Computed values

compound  space group  case  observed  method  remark  result
PdCuNiSn  F-43m  at 2.5 GPa  -  PBEsol  -  lattice constant a 6.068 Å; theoretical density 10.33 g/cm³; average nearest-neighbor distance ⟨d_NN⟩ 2.627 Å; min. Sn–1NN distance 2.627 Å; maximum first-shell bond length around tin 2.627 Å; ΔV/V_0 -1.447 %
monoclinic indium gallium nitride (InGa5N6)  Cm  biaxially strained by +3% in the (001) plane  -  HSE06@PBE  -  calculated band-gap energy 2.15 eV
tetragonal ordered CdS0.5Se0.5  P-4m2  biaxially strained by +3% in the (001) plane  -  Stillinger-Weber (force field)  -  volume 27.2 Å3/atom
rhombohedral ordered AlP0.5As0.5  R3m  -  -  rSCAN  -  E_form -0.70 eV atom⁻¹
LaInAs  I41md  -  -  LDA  -  calculated band-gap energy 0.00 eV
trigonal MoReS3Te  P3m1  -  -  PBE+D3(BJ)  -  N(E) within ~0.2 eV of E_F 0.484 states/eV per atom; spin polarisation near the Fermi level 5.71 %; max. atomic spin moment m_s 0.225 μB
monoclinic KPS3  C2/m  -  -  mBJ  -  hole effective mass (harmonic mean over directions) 2.368 mₑ
wurtzite GaN  P6_3mc  -  band gap = 3.45 eV (wurtzite, 298 K)  HSEsol  -  calculated band-gap energy 2.88 eV
orthorhombic GdLaRh2Hg4 intermetallic  Cmcm  -  -  PBE+U  -  max. atomic spin moment m_s 6.920 μB
tetragonal MgGeO3  I4/mcm  -  MgGeO3 (Pbca): optical gap = 5.68 eV (polycrystal, 295 K, diffuse reflectance)  PBE+D3(BJ)  -  calculated minimum vertical band gap 2.179 eV
W3MoO12  P4mm  -  -  LDA  doubtful: the gap is so narrow that the bands may be crossed or inverted  calculated band-gap energy 0.14 eV
monoclinic ordered GaP0.5As0.5  Cm  -  -  PBE  -  electron band mass 0.05 mₑ
MgTaNbO6  P-421m  +1.5% biaxial strain in the (100) plane  -  PBEsol  -  calculated band-gap energy 2.39 eV
rock-salt SnS  Fm-3m  -  SnS (Pnma): longitudinal speed of sound = 3715 m/s, or 3.715 km/s (ultrasonic pulse echo), transverse speed of sound = 1701 m/s, or 1.701 km/s (ultrasonic pulse echo), Debye temperature = 198 K (from elastic constants, ultrasonic pulse echo)  r²SCAN  -  longitudinal sound speed in the polycrystalline material 4.507 km s⁻¹; v_t (polycrystal) 2.556 km s⁻¹; Θ_D (elastic) 291.4 K
tetragonal CoPtAgAl intermetallic  P4mm  -  -  PBE  -  N(E) within ~0.2 eV of E_F 0.902 states/eV per atom; mean Fermi velocity ⟨v_F⟩ 2.747 10⁵ m/s; spin polarisation near the Fermi level -55.33 %; modulus of rigidity (Hill average) 31.38 GPa; VRH-averaged elastic modulus E 87.20 GPa; elastic stiffness constant C11 218.5 GPa
Pt4GeSi3  P21  -  -  WC  doubtful: it includes the strain energy of another functional's geometry  E_form -0.64 eV atom⁻¹
monoclinic lead silicide (Pb2Si3)  Cm  -  -  PET-MAD-S 1.6 (machine-learned potential)  -  volume 27.8 Å3/atom
tetragonal ordered Hf0.5Ti0.5O2  I-4m2  strained +1.5% in shear between [110] and [001]  Hf0.5Ti0.5O2 (orthorhombic, Pbcn): optical gap = 3.42 eV (film, annealed, indirect allowed transition, XPS Hf:Ti 0.38:0.62, optical absorption)  PBE  doubtful: the cells may differ in a second way, such as a distortion that only some of them made, so their differences needn't come from the stated change  calculated band-gap energy 2.51 eV
rock-salt SnSe  Fm-3m  -  SnSe (Pnma): transverse speed of sound = 1250 m/s (ultrasonic pulse echo); SnSe (orthorhombic Pnma): Debye temperature = 206 K (single crystal, calorimetric, heat capacity); SnSe (α, Pnma): longitudinal speed of sound = 2717 m/s, or 2.717 km/s  PET-OMAD-S (machine-learned potential)  -  longitudinal sound speed in the polycrystalline material 3.731 km s⁻¹; v_t (polycrystal) 1.900 km s⁻¹; Θ_D (elastic) 213.2 K
monoclinic ScAl6C2Te2  Pm  cell parameters taken from ScRh6C2Te2  -  r²SCAN  -  N(E) within ~0.4 eV of E_F 0.250 states/eV per atom
SiO2  Fddd  -0.5% biaxial strain in the (001) plane  -  non-SCC DFTB (tight binding)  -  elastic strain energy 0.278 meV per atom; half-trace of the in-plane stress tensor (compression negative) -0.681 GPa
cubic Rb2AgSbCl6  Fm-3m  biaxially strained by -1.2% in the (111) plane  -  r2SCAN+D3(BJ)  -  electron band mass 0.36 mₑ
monoclinic tungsten molybdenum silicide (W2MoSi6)  C2/m  uniaxially strained by +0.75% along [100]  -  rev-vdW-DF2  -  N(E) within ~0.2 eV of E_F 0.093 states/eV per atom
Cs2CaH2Cl2  P4/mmm  -  -  WC  -  calculated band-gap energy 3.64 eV